Computed values

| Formula | Space group | System | Method | Remark | Result | measured |
|---|---|---|---|---|---|---|
| NiTa2S6 | - | neutral Ta vacancy in a sheet, 27-atom cell | DFT-r2SCAN | - | electronic DOS in a window of about ±0.4 eV centered on the Fermi energy 0.179 states/eV per atom | - |
| A15 AuNb3 | - | niobium-site lanthanum (La(Nb)), La doping level: 8.33% | optB88-vdW | - | electronic DOS in a window of about ±0.4 eV centered on the Fermi energy 1.041 states/eV per atom | - |
| In2Cu9Ti | C2/m | neutral copper antisite on the indium site (Cu(In)), 36-site supercell | DFT-PBEsol | - | electronic DOS in a window of about ±0.4 eV centered on the Fermi energy 0.536 states/eV per atom | - |
| LaZn5Ga7 | C2 | neutral Zn vacancy (next to 6 Ga and 4 Zn), 26-atom cell | DFT-PBEsol | - | electronic DOS in a window of about ±0.4 eV centered on the Fermi energy 0.357 states/eV per atom | - |
| Y4ScP5 | I4/m | - | SCAN+rVV10 | - | electronic DOS in a window of about ±0.4 eV centered on the Fermi energy 0.083 states/eV per atom | - |
| Cr5Te6Se2 | C2/m | neutral tellurium antisite on the chromium site (Te(Cr)) (next to 2 Se and 4 Te), 26-site supercell | TASK | - | electronic DOS in a window of about ±0.4 eV centered on the Fermi energy 0.270 states/eV per atom; electron spin polarization in an energy window around E_F 64.45 %; total magnetic moment per cell 26.23 Bohr magnetons; largest single-site spin moment (m_max) 3.639 Bohr magnetons | - |
| MgFe6P4 | P-6m2 | - | DFT-r2SCAN | - | electronic DOS in a window of about ±0.4 eV centered on the Fermi energy 0.863 states/eV per atom | - |
| GaCu3Sc2 | R-3m | gallium-site lithium (Li(Ga)), 1 in every 4 substituted | r2SCAN+D3(BJ)-ATM | - | electronic DOS in a window of about ±0.4 eV centered on the Fermi energy 0.681 states/eV per atom | - |
| Nb2TiSnS8 | C2 | - | GFN1-xTB (tight binding) | - | electronic DOS in a window of about ±0.4 eV centered on the Fermi energy 1.050 states/eV per atom | - |
| SnW3S7Se | P3m1 | - | r2SCAN+SOC | - | electronic DOS in a window of about ±0.4 eV centered on the Fermi energy 0.049 states/eV per atom | - |
| Y2TeS | R3m | tellurium-site iodine (I(Te)), 1 in every 13 substituted | r2SCAN+SOC | doubtful: the average over energy may be far from the value at the Fermi level itself, and can even change the other way | electronic DOS in a window of about ±0.4 eV centered on the Fermi energy 0.365 states/eV per atom | - |
| CaAu5Ga2 | Immm | - | rev-vdW-DF2 | - | electronic DOS in a window of about ±0.4 eV centered on the Fermi energy 0.390 states/eV per atom | - |
| Ir3Rh2 | I4/mmm | neutral Ir vacancy (next to 8 Ir and 4 Rh), 25-atom cell | DFT-PBEsol | - | electronic DOS in a window of about ±0.4 eV centered on the Fermi energy 1.097 states/eV per atom | - |
| ScTaFe4 | F-43m | - | DFT-HSE06 | - | electronic DOS in a window of about ±0.4 eV centered on the Fermi energy 0.310 states/eV per atom; electron spin polarization in an energy window around E_F 45.86 %; largest single-site spin moment (m_max) 2.853 Bohr magnetons | ScTaFe4 (alloy, P63/mmc): ordered moment 0.38 μB (for Fe, 1.5 K, neutron powder diffraction) |
| Ga3PtMg3Ge2 | P-62m | germanium-site arsenic (As(Ge)), As doping level: 16.7% | DFT-HSE06 | doubtful | electronic DOS in a window of about ±0.4 eV centered on the Fermi energy 0.130 states/eV per atom | - |
| Ge4C | P-1 | - | DFT-HSE06 | - | electronic DOS in a window of about ±0.4 eV centered on the Fermi energy 0.034 states/eV per atom | - |
| Rh2PtNi | P4/mmm | - | DFT-r2SCAN | - | electronic DOS in a window of about ±0.4 eV centered on the Fermi energy 1.141 states/eV per atom; electron spin polarization in an energy window around E_F -34.03 %; largest single-site spin moment (m_max) 1.020 Bohr magnetons | - |
| TiHf3N4 | Cmmm | hafnium-site zirconium (Zr(Hf)) (site 2 of 2), Zr doping level: 16.7% | DFT-HSE06 | - | electronic DOS in a window of about ±0.4 eV centered on the Fermi energy 0.281 states/eV per atom | - |
| Nb3TaC4 | Pm-3m | - | DFT-PBEsol | - | electronic DOS in a window of about ±0.4 eV centered on the Fermi energy 0.347 states/eV per atom; alloy formation enthalpy from the Fm-3m parent compounds NbC and TaC -1.496 meV per atom | - |
| ZrRuCoGa | F-43m | neutral Ga vacancy, 32-atom cell | DFT-PBEsol | - | electronic DOS in a window of about ±0.4 eV centered on the Fermi energy 0.545 states/eV per atom | - |
| Co2La2GeSi | P4mm | germanium-site gallium (Ga(Ge)), 1 in every 4 substituted | DFT-r2SCAN | - | electronic DOS in a window of about ±0.4 eV centered on the Fermi energy 0.701 states/eV per atom; electron spin polarization in an energy window around E_F 0.81 %; total magnetic moment per cell 4.259 Bohr magnetons; largest single-site spin moment (m_max) 0.767 Bohr magnetons | - |
| PdPtHfSc | F-43m | neutral platinum antisite on the hafnium site (Pt(Hf)), 32-site supercell | DFT-r2SCAN | - | electronic DOS in a window of about ±0.4 eV centered on the Fermi energy 0.586 states/eV per atom | - |
| BiY2LaTe2 | C2/m | - | DFT-PBEsol | - | electronic DOS in a window of about ±0.4 eV centered on the Fermi energy 0.534 states/eV per atom; VRH shear modulus G 28.56 GPa; isotropic Young's modulus in the Voigt–Reuss–Hill (VRH) scheme 74.39 GPa; alloy formation enthalpy from the Immm parent compounds Y3BiTe2 and La3BiTe2 10.41 meV per atom; Poisson's ratio (Voigt–Reuss–Hill average) 0.302; speed of sound (longitudinal, polycrystalline) 3.769 km s⁻¹ | - |
| PdNi4In | F-43m | Cd substituting for In, 1 in 4 | DFT-PBEsol | - | electronic DOS in a window of about ±0.4 eV centered on the Fermi energy 1.215 states/eV per atom | - |